First-principles data

InBP2 [R3m] was studied in GGA-PBE, where its volume equals 18.5 Å^3/atom.
InGaNSb [No. 160] was studied in PET-MAD-S 1.6 (machine-learned potential), where its volume equals 21.7 Å^3/atom.
Within MACE-MPA-0 (machine-learned potential), La3Y3Nb2O14 [No. 5] is found to have a volume of 14.4 Å^3/atom.
BaPbTi2O6 [No. 160] was studied in SevenNet-l3i5 (machine-learned potential), where its volume equals 13.2 Å^3/atom.
PbSi2Ge3 [No. 44] was studied in PET-OMat-S (machine-learned potential), where its volume equals 25.4 Å^3/atom.
Within EAM (force field), Pd [Fm-3m] is found to have a volume of 14.7 Å^3/atom. Experiment gives Pd (Fm-3m) a volume of 14.71 Å³/atom (diffraction).
Within GGA-PBEsol, ordered In0.75Ga0.25Te0.5Se0.5 [No. 5] is found to have a volume of 27.6 Å^3/atom.
Within SevenNet-0 (machine-learned potential), TiVGe4 [No. 22] is found to have a volume of 15.5 Å^3/atom.